Calculated properties

We ran WC on Co$_{5}$Pd (P$\bar{3}$m1, #164) (at 15 GPa) and found that its average DOS within approximately ±0.2 eV of the Fermi level is 1.069 states/eV per atom, its electron spin polarization in an energy window around E$_{F}$ is -69.24 % and its largest atomic spin magnetic moment is 1.717 μB.
We ran revPBE0 on magnesium boron nitride (P4/mmm, #123) (+3% biaxial strain in the (001) plane, other dimensions held) and found that its calculated direct gap E$_{g}$,dir is 2.072 eV.
We ran GGA-PBEsol on WFe$_{3}$Si$_{2}$ (P4/mmm, #123) and found that its mean atomic volume is 11.0 Å^3/atom.
When ordered HfSe$_{2}$I$_{0.5}$Br$_{1.5}$ (P1, #1) is calculated with rVV10, the ΔE$_{f}$ is -1.14 eV per atom.
When ordered ZnSe$_{0.4}$Te$_{0.6}$ (I$\bar{4}$m2, #119) is calculated with GGA-PBEsol, the bulk modulus is 55 GPa.
When Cu2Si (R-3m) is calculated with GGA-PBEsol, the average DOS within approximately ±0.2 eV of the Fermi level is 0.260 states/eV per atom, the isotropic shear modulus μ (Hill approximation) is 29.32 GPa, the E$_{Hill}$ is 82.31 GPa, the C$_{11}$ is 209.1 GPa, the C$_{12}$ is 142.2 GPa and the C$_{13}$ is 82.64 GPa.
We ran r2SCAN+rVV10 on molybdic oxide-II (P2$_{1}$/m, #11) (+4.5% biaxial strain in the (001) plane) and found that its energy difference ΔE with respect to the unstrained lattice is 28.86 meV per atom and its mean in-plane normal stress in the tension-positive convention is 7.482 GPa.
We ran HSE on ScGeSb (P4/nmm, #129) and found that its lowest zone-center optical phonon frequency (negative if imaginary) is 83.24 1/cm.
We ran r2SCAN0 on alpha-zinc pyrovanadate (-0.5% uniaxial strain along [001]) and found that its calculated band gap is 5.28 eV.
We ran r2SCAN+rVV10 on H$_{2}$Pb$_{2}$SOI$_{2}$ (Cm, #8) (remark: without LO-TO splitting) and found that its ω$_{max}$(Γ) is 3700 1/cm.
We ran GGA-PBEsol on In2GaAlP3Sb (Cm) (+2% biaxial strain in the (001) plane, other dimensions held) and found that its lowest zone-center optical phonon frequency (negative if imaginary) is 59.38 1/cm.
When ScTi$_{2}$Nb$_{3}$Mo$_{3}$Ga$_{3}$ (Cmm2, #35) is calculated with MS-PBEl, the ΔE$_{f}$ is -0.32 eV per atom.
We ran r²SCAN on LaYTl$_{2}$TeS$_{3}$ (Pm, #6) and found that its average electronic part of the relative permittivity is 6.906 and its long-wavelength index of refraction (isotropic average) is 2.628.
When BaPdIn (P$\bar{6}$m2, #187) is calculated with LDA, the mean atomic volume is 27.9 Å^3/atom.
When Fe$_{7}$Pd (R$\bar{3}$m, #166) is calculated with SevenNet-l3i5 (machine-learned potential), the lowest zone-center optical phonon frequency (negative if imaginary) is 101.0 1/cm.
When Cs4SeS5 (Cm) is calculated with r²SCAN, the ΔE$_{f}$ is -1.01 eV per atom.
We ran r²SCAN on CaRu$_{2}$O$_{6}$ (P$\bar{3}$1m, #162) and found that its mean atomic volume is 12.5 Å^3/atom.
We ran r²SCAN on tricopper arsenide (Pm$\bar{3}$m, #221) and found that its calculated band gap is 0.89 eV.
When Cr$_{6}$AlSi (P4/mmm, #123) is calculated with PET-OMat-S (machine-learned potential) (remark: without LO-TO splitting), the ω$_{max}$(Γ) is 393 1/cm.
We ran MACE-MPA-0 (machine-learned potential) on TaW3 (Cmcm) (remark: without LO-TO splitting) and found that its ω$_{max}$(Γ) is 197 1/cm.
When strontium peroxide (Immm, #71) (at 10 GPa) is calculated with GGA-PBEsol, the lowest zone-center optical phonon frequency (negative if imaginary) is 208.7 1/cm.
We ran r²SCAN on NaAgPbSnCl$_{6}$ (R3, #146) and found that its mean atomic volume is 28.2 Å^3/atom.
We ran HSE on BaPdInGa (R3m, #160) and found that its bulk modulus is 48 GPa.
When ordered Cd$_{0.75}$Hg$_{0.25}$Te (R3m, #160) (+0.75% uniaxial strain along [1-100]) is calculated with HSE, the calculated band gap is 0.89 eV. As measured, Cd0.75Hg0.25Te (alloy, F-43m) has an optical gap of 1.15 eV (film, electrodeposited as x = 0.72, annealed at 300 C with Hg loss, optical absorption).
We ran GGA-PBEsol on WC-type zirconium monotelluride (-1.5% uniaxial strain along [11-20]) and found that its mean atomic volume is 23.1 Å^3/atom. In experiments on unstrained ZrTe (P-6m2), the volume is 23.63 Å³/atom (diffraction).
We ran r²SCAN on CaIn2S4 (Cccm) and found that its average electron effective mass is 0.29 m_0.
When CsK$_{2}$BiF$_{6}$ (R3, #146) is calculated with HISS+SOC (remark: doubtful), the hole eff. mass (directional harmonic avg.) is 7.015 m_0.
We ran HISS on Y2Sc4In2PN (I4/mmm) and found that its aggregate shear-wave velocity V$_{S}$ is 3.599 km s⁻¹ and its Debye temperature from elastic wave velocities is 424.0 K.
We ran SevenNet-l3i5 (machine-learned potential) on BaCaCdO$_{3}$ (Cmcm, #63) and found that its ΔE$_{f}$ is -2.00 eV per atom.
When Mg$_{3}$SSe$_{2}$ (Immm, #71) (+1% biaxial strain in the (001) plane) is calculated with SOGGA11, the calculated direct gap E$_{g}$,dir is 2.358 eV.
We ran r²SCAN on ordered Ba$_{0.875}$Ca$_{0.125}$O (P$\bar{6}$m2, #187) and found that its average electron effective mass is 0.61 m_0.
When Sc$_{2}$SnTe$_{4}$ (Cmmm, #65) is calculated with HSE12, the calculated band gap is 0.00 eV.